[the Bethe-Salpeter equation (on r2SCAN's bands)] cotunnite (PbCl2) [Pnma]: BSE binding energy of the lowest singlet exciton = 0.432 eV, E(first bright exciton) − E(S1) = 0.000 meV, total oscillator strength density of the lowest-lying bright exciton = 0.27 per nm³, polarization-maximized oscillator strength of the lowest bright excitonic transition = 0.8 per nm³, exciton singlet–triplet splitting = 302.6 meV
[r2SCAN, from the optical spectrum] Al1 Mg2 Sc1 [#123]: plasma frequency ωp of the free electrons = 4.98 eV
[HSE06] Al1 B2 Bi1 O6 [#5]: calculated direct gap Eg^dir = 6.14 eV
[HSE06] F1 Ga1 Te1 [#58]: calculated direct gap Eg^dir = 3.05 eV
[r²SCAN] Al1 Au1 S2 [#166]: largest principal effective mass of holes = 0.67 m_0, separation ΔE between the top valence band and the next lower band at the hole band edge = 1.16 eV, minimum vertical separation between the two lowest conduction bands near the CBM = 1.83 eV, minimum VB1–VB2 splitting over states near the VBM = 0.06 eV, energy separation between the CBM and the opposite-spin conduction band edge = 0.00 eV, energy separation between the VBM and the opposite-spin valence band edge = 0.00 eV
[HSE06] LiHgB3O6 [P-1]: magnetization M = 0.00 Bohr magnetons per atom
[HSE06] SbOBr (antimonyl bromide) [#62]: calculated bandgap = 3.24 eV
[r²SCAN] C1 Ge3 Mo5 [#193]: density = 9.34 g cm⁻³, ΔE vs. competing phases = 78 meV/atom, cohesive energy = 5.34 eV/atom, DOS at EF = 0.65 per eV per atom
[PBEsol, of the electrons alone] AgZnPO₄ (silver zinc phosphate) [#82]: n = 1.832, optical anisotropy Δn = 0.062
[r²SCAN] Na1 Se1 Tl1 [#129]: V/N = 28.0 Å³/atom
[PBEsol] KNa2Ag2Cl5 [I4/mmm]: density = 3.52 g cm⁻³
[PBEsol] Au1 Bi1 Na1 [#216]: electron–phonon coupling constant times mean square phonon energy = 33 meV², ωln = 7.8 meV
[r2SCAN+rVV10] Cs1 F2 H1 Mg1 [#123]: density = 4.43 g cm⁻³, ΔE vs. competing phases = 59 meV/atom, cohesive energy = 3.78 eV/atom
[r2SCAN+rVV10] Ag1 Bi2 Br1 S3 [#11]: V/N = 25.3 Å³/atom
[HSE06 with spin-orbit coupling] Ga1 Ge3 H1 Te4 [#156]: HSE06 single-axis weight of the spin polarisation at the bottom of the conduction band = 96 %, HSE06 spin splitting at the conduction band minimum = 12 meV, HSE06+SOC band gap = 0.07 eV, valence-band-edge spin splitting calculated with HSE06 = 343 meV, αR (CBM, HSE06) = 0.61 eV Å, HSE06 overall share of conduction-band-edge spins along a single axis = 69 %
[HSE06] Fr1 La1 O2 [#152]: calculated direct gap Eg^dir = 3.28 eV, density = 5.91 g cm⁻³, ΔE vs. competing phases = 67 meV/atom
[r2SCAN+rVV10] KIO₃ (potassium iodate) [#9]: formation energy per atom = -1.05 eV/atom; vs experiment: KIO3 (P1): formation enthalpy = -508.2 kJ/mol, or -1.053 eV/atom (298 K)
[r²SCAN] Ca3 In1 [#221]: spectral bandwidth of optical hyperbolicity = 0.00 eV, smallest eigenvalue of the plasma frequency tensor = 2.70 eV
[r²SCAN] SnWO4 [I41/a]: electron band mass = 1.02 m_0
[r²SCAN] K2 Li2 Te4 Zr1 [#12]: low-frequency dielectric constant = 31.9
[HSE06] BiOI (bismuthyl iodide) [#139]: calculated bandgap = 2.31 eV; vs experiment: BiOI (P4/nmm): band gap = 1.7 eV (powder, diffuse-reflectance absorption edge)
[r²SCAN] BaBeS2 [C2/c]: V/N = 22.6 Å³/atom
[r²SCAN] Li3 Pd1 Pt2 [#164]: ρ(300 K) = 4.3 uOhm cm
[r²SCAN] CaSb₂ (calcium diantimonide) [#11]: formation energy per atom = -0.72 eV/atom